First-principles data

hybrid DFT (HSE06) gives TiNbWAl (P4mm) an average volume per atom of 16.4 Å3/atom.

DFT (r2SCAN) gives AlPtNiZn (I-4m2) an average volume per atom of 13.0 Å3/atom.

PET-OMAD-S+D3(BJ) (machine-learned potential) gives GaBNAs (P-6m2) (-1% biaxial strain in the (0001) plane) an average volume per atom of 14.8 Å3/atom.

TM gives Mg3SSe2 (Immm) an average volume per atom of 19.1 Å3/atom.

PET-MAD-S 1.6 (machine-learned potential) gives YRhTe (F-43m) (-2.4% biaxial strain in the (111) plane) an average volume per atom of 22.5 Å3/atom.

PET-MAD-S 1.6 (machine-learned potential) predicts that Li4AgCl5 (R3m) (-1% [1-100] uniaxial strain) has an average volume per atom of 21.6 Å3/atom.

r2SCAN+SOC gives Ba2PtAu (Amm2) an average volume per atom of 31.4 Å3/atom.

PET-OMAD-S (machine-learned potential) predicts that Mg2Be2SSe3 (P3m1) has an average volume per atom of 20.5 Å3/atom.

DFT (r2SCAN) gives RbPSSe2 (Immm) an average volume per atom of 30.9 Å3/atom.

Stillinger-Weber (force field) predicts that Cd4Hg2STe5 (P3m1) (-2% biaxial strain in the (0001) plane) has an average volume per atom of 31.4 Å3/atom.

DFT (PBEsol) gives BaCdAl2Si (Imm2) an average volume per atom of 22.8 Å3/atom.

DFT (r2SCAN) gives PtFe3 (R-3m) an average volume per atom of 13.2 Å3/atom. In the lab, PtFe3 (Pm-3m) shows a volume of 14.49 Å³/atom (diffraction).

DFT (PBEsol) gives Ca2LaSi6 (P6/mmm) an average volume per atom of 20.2 Å3/atom.

MACE-MPA-0 (machine-learned potential) predicts that LaAgZn2 (F-43m) has an average volume per atom of 21.7 Å3/atom.

DFT (PBEsol) predicts that Au3Sb (I4/mmm) has an average volume per atom of 18.8 Å3/atom.

PET-OMAD-S (machine-learned potential) predicts that BaMg3La2 (P4/mmm) (-3% uniaxial strain along [110]) has an average volume per atom of 32.5 Å3/atom.

MS-PBEl gives TaVGa2 (Amm2) (biaxially strained by +0.8% in the (001) plane) an average volume per atom of 15.4 Å3/atom.

DFT (r2SCAN) gives Cs2NaTaTeSe3 (Cm) an average volume per atom of 37.7 Å3/atom.

AM05 gives Cu3N (Pm-3m) (+3% uniaxial strain along [111]) an average volume per atom of 13.5 Å3/atom. When unstrained Cu3N (Pm-3m) is measured, the volume is 13.87 Å³/atom (diffraction).

PET-MAD-S 1.6 (machine-learned potential) gives RuPb2 (I4/mcm) (at 1.5 GPa) an average volume per atom of 21.7 Å3/atom.

DFT (r2SCAN) predicts that PdSe2 (palladium diselenide) (Pa-3) has an average volume per atom of 20.2 Å3/atom. In the lab, PdSe2 (Pbca) shows a volume of 21.20 Å³/atom (diffraction).

PET-OMat-S (machine-learned potential) predicts that LiIn2SbS2 (I-4m2) has an average volume per atom of 27.4 Å3/atom.

WC predicts that Zr2GaC (R3m) has an average volume per atom of 16.6 Å3/atom.

DFT (r2SCAN) gives SrRhGa (P4/nmm) an average volume per atom of 23.9 Å3/atom.

DFT (PBEsol) predicts that Pb3S2Se (Cmcm) has an average volume per atom of 26.7 Å3/atom.

DFT (PBEsol) predicts that hexagonal niobium diboride (biaxially strained by +1.6% in the (10-10) plane) has an average volume per atom of 9.3 Å3/atom.

hybrid DFT (HSE06) gives MnCo2Ni2 (C2/m) (remark: doubtful) an average volume per atom of 12.3 Å3/atom.

DFT (PBEsol) predicts that Y3AlN (Pm-3m) (biaxially strained by -1.6% in the (111) plane) has an average volume per atom of 20.6 Å3/atom.

HSE06+D3 gives Sr2Ca2I3Br5 (Cm) an average volume per atom of 40.0 Å3/atom.

PET-OMat-S (machine-learned potential) predicts that MgZrRhIn (F-43m) has an average volume per atom of 18.9 Å3/atom.

DFT (r2SCAN) predicts that WNiCuAl (F-43m) has an average volume per atom of 13.0 Å3/atom.

MS-PBEl gives Sr2Cu (Pnnm) an average volume per atom of 41.4 Å3/atom.